Simulation summary

With r²SCAN, we obtain for tetragonal BaMgAsF (P4/nmm) a net magnetic moment of 0.00 μB/atom.
Calculations on FeCoSi (Pnma) with r²SCAN yield a shear modulus of 88 GPa and a Young's modulus of 231 GPa.
Calculations on cubic CaNpAl₄ (F4̄3m) with r²SCAN yield a volume of 20.8 Å³/atom.
With GGA-PBE, we obtain for tetragonal MnFeIrPt (P4mm) a volume of 13.9 Å³/atom.
With r2SCAN+D4, we obtain for orthorhombic Bi₂O₂S (Cmce) a volume of 17.7 Å³/atom.
With r²SCAN, we obtain for rhombohedral MnSc₂VO₆ (R3) a largest atomic moment of 4.01 μB.
With r2SCAN+rVV10, we obtain for monoclinic LiAlP₂S₆ (C2/c) a formation energy of -0.77 eV/atom.
Calculations on hexagonal PbTaSe₂ (P6̄m2) with r²SCAN yield a volume of 23.4 Å³/atom. Measurements on PbTaSe2 (P-6m2) find a volume of 23.96 Å³/atom (diffraction).
Calculations on CuMoI4 (Pmc21) with HSE06+D3 yield a largest atomic moment of 2.15 μB, a magnetisation of 0.00 T and a lead of parallel spins over the best other order of -234 meV per magnetic atom.
Calculations on orthorhombic CsNiTiOF₅ (Imma) with r2SCAN+U yield a formation energy of -3.06 eV/atom.
Calculations on Mg2Sb2O5 (C2/c) with GGA-PBE yield a volume of 18.9 Å³/atom.
With r2SCAN+U, we obtain for rhombohedral FeRhF₆ (R3̄) a formation energy of -2.21 eV/atom.
Calculations on monoclinic Fe₄SiP₃ (Pm) (non-spin-polarized) with r²SCAN yield a bulk modulus of 224 GPa.
With r2SCAN+rVV10, we obtain for tetragonal KNaV₂N₄ (P4/nmm) a formation energy of -0.94 eV/atom.
Calculations on hexagonal SrICl (P6̄2m) with r2SCAN+rVV10 yield a net magnetic moment of 0.00 μB/atom.
With r2SCAN+U, we obtain for tetragonal CoI₆ (I4₁/a) a net magnetic moment of 0.00 μB/atom.